Computed values

Calculations on TiIr2 (Pnma) with HSE yield a volume per atom of 14.4 Å^3/atom.

Calculations on Cd3ZnS2Te2 (Pmm2) with PET-MAD-S 1.6 (machine-learned potential) yield a volume per atom of 28.3 Å^3/atom.

With rigid-ion Morse (force field), we obtain for pyrite-type tin(IV) oxide a volume per atom of 11.1 Å^3/atom. When SnO2 (P42/mnm) is measured, the volume is 11.91 Å³/atom (diffraction).

Calculations on Ag9Cu (C2/m) with EAM (force field) yield a volume per atom of 16.6 Å^3/atom.

With PET-MAD-S 1.6 (machine-learned potential), we obtain for WSe3O12 (C2) (+1% [001] uniaxial strain) a volume per atom of 9.7 Å^3/atom.

Calculations on Sc5AsS4 (Immm) with r²SCAN yield a volume per atom of 18.3 Å^3/atom.

With r²SCAN, we obtain for Ti3HfC4 (Cmmm) a volume per atom of 10.8 Å^3/atom.

Calculations on HfPdAg (I4mm) (-0.5% [110] uniaxial strain) with r²SCAN yield a volume per atom of 17.5 Å^3/atom.

With GGA-PBEsol, we obtain for Sn3As2Se3Te3 (C2/m) a volume per atom of 26.6 Å^3/atom.

With vdW-DF2, we obtain for Tl2FeFCl3 (Immm) (remark: not the ground state) a volume per atom of 26.0 Å^3/atom.

With HSE, we obtain for hexagonal dilithium peroxide (P63/mmc) a volume per atom of 8.0 Å^3/atom. Experiment gives it a volume of 8.37 Å³/atom (diffraction).

Calculations on InGaPSb (Pmmm) with PET-OMAD-S (machine-learned potential) yield a volume per atom of 21.1 Å^3/atom.

With GGA-PBEsol, we obtain for BaRhSi (P213) (under biaxial strain of -3% in the (110) plane) a volume per atom of 23.2 Å^3/atom.

Calculations on C2N2S4 (P21/c) with PET-MAD-S 1.6+D3(BJ) (machine-learned potential) yield a volume per atom of 21.2 Å^3/atom.

With r²SCAN, we obtain for YCoNi3Sn6 (Cm) (under biaxial strain of -3% in the (001) plane) a volume per atom of 19.0 Å^3/atom.

Calculations on Nb2Ru (I4/mmm) with DFT-LDA yield a volume per atom of 16.1 Å^3/atom.